First-principles data

At the HSE06 with independent particles, at long wavelengths level, YZr$_{4}$O$_{9}$ (P1) shows a HSE06 independent-particle birefringence in the long-wavelength limit of 0.471 and an independent-particle refractive index n(λ → ∞) from the HSE06 band structure of 2.36.
According to anisotropic Eliashberg theory in r²SCAN, Ti4NbC4 (I4/m) has an anisotropic Eliashberg T$_{c}$ (r2SCAN) of 2.1 K.
According to PBEsol, the (10-11) surface of HfBe2 (P6/mmm) has an electron work function of 3.95 eV.
According to HSE06, potassium hexafluorogallate (Fm$\bar{3}$m) has a calculated E$_{g}$ of 8.30 eV.
According to r2SCAN, the (100) surface of BaBiO3 (Pm-3m) has an electron work function of 4.76 eV.
At the r2SCAN level, RuSi$_{4}$P$_{4}$ (P1) shows a lowest Grüneisen coefficient of Brillouin-zone-centre vibrations with frequencies exceeding 50 cm⁻¹ of 0.02, a Grüneisen constant of the highest-wavenumber vibration at the Brillouin zone centre of 0.98, a pressure derivative of the highest zone-centre vibrational frequency of 4.01 cm⁻¹ per GPa, a maximum zone-center phonon frequency without the nonanalytic correction of 525 1/cm, a pressure slope dν/dP of the highest-wavenumber Raman band of 4.01 cm⁻¹ per GPa and a bulk modulus K under hydrostatic loading of 129 GPa.
According to perturbation theory (r²SCAN), Mg3Te2Se (Cmc21) (temperature: 600, bands: hse06, carriers: holes, doping: 19) has a high-frequency dielectric constant ε$_{∞}$ used in the AMSET calculation of 4.8.
At the an index that was given by hand level, Ag2GaBSe4 (I-4) (gap: HSE06, wavelength: 193, period: 100, width: 30, height: 150) (remark: with an index that was given by hand) shows a wire-grid PER at 193 nm of 28.3 dB, a wire-grid polarizer transmittance at 193 nm of 27 %, a n$_{film}$(193 nm) of 2.14 and an extinction coefficient κ of the film at a wavelength of 193 nm of 1.75.
At the r2SCAN level, SrCdIn (C2/m) shows an unscreened plasma frequency ω$_{p}$ from the r²SCAN functional of 3.60 eV, a r2SCAN square-wire resistivity ρ (w = 8 nm, T = 300 K) of 51.6 μΩ cm, a r2SCAN electron-phonon resistivity at 77 K in the Ziman approximation of 7.06 μΩ cm, a τ$_{Drude}$(300 K) of 11.46 fs, a r2SCAN phonon-limited TCR at 300 K of 0.342 % per K and a resistivity ratio of the least conductive to the most conductive direction at the r2SCAN level of 1.65.
According to r2SCAN, Ba$_{2}$Ni$_{3}$N$_{2}$ (Aea2) has a ρ of 5.90 g/cc, an energy above the convex hull of competing phases of 18 meV per atom, a cohesion energy of 4.44 eV atom⁻¹ and a N(E$_{F}$) of 0.37 per eV per atom.
According to Boltzmann equation in r²SCAN, with Mg's mass set to 65.4, ordered Mg$_{0.75}$Zn$_{0.25}$S (P$\bar{4}$3m) (temperature: 300, mass of: Mg, mass: 65.4) has a relative coherence contribution to the lattice thermal conductivity at 300 K (BTE, r2SCAN, one element's mass changed) of 1.41 %, a four-phonon contribution to the total scattering rate of heat-carrying phonons at 300 K with one element's mass modified (BTE, r2SCAN) of 14.3 %, a phonon MFP at 50% κ$_{L}$ accumulation at 300 K from the r2SCAN BTE with the atomic mass of one element modified of 228.6 nm, a r2SCAN phonon thermal conductivity in the a direction at 300 K from Boltzmann transport theory with one element's mass artificially altered of 24.49 W/(m K), a κ$_{l}$,b (300 K, BTE, r2SCAN, mass substitution on one element) of 24.49 W/(m K) and a lattice thermal conductivity along the c axis at 300 K (BTE, r2SCAN, one element's mass modified) of 24.49 W/(m K).
According to anisotropic Eliashberg theory in r²SCAN, NiIrSi (F$\bar{4}$3m) has an anisotropic Eliashberg T$_{c}$ (r2SCAN) of 0.0 K.
According to DD-r²SCANH with spin-orbit coupling, zinc indium sulfide (R3m) has an energy by which the lowest direct gap exceeds the band gap with the DD-r2SCANH functional of 0.00 eV.
According to HSE06, ordered Cd$_{0.2}$Zn$_{0.8}$O (I$\bar{4}$m2) has a calculated direct band gap of 1.89 eV and a calculated E$_{gap}$ with SO coupling of 1.88 eV.
At the HSE06 level, germanium shows a volume of 22.9 A^3/atom. In the lab, Ge (Fd-3m) shows a volume of 22.63 Å³/atom (diffraction).
According to r²SCAN+rVV10, the Ag$_{3}$CuCl$_{4}$(210) surface (Pmn2$_{1}$) has a surface energy γ of 0.22 J/m^2.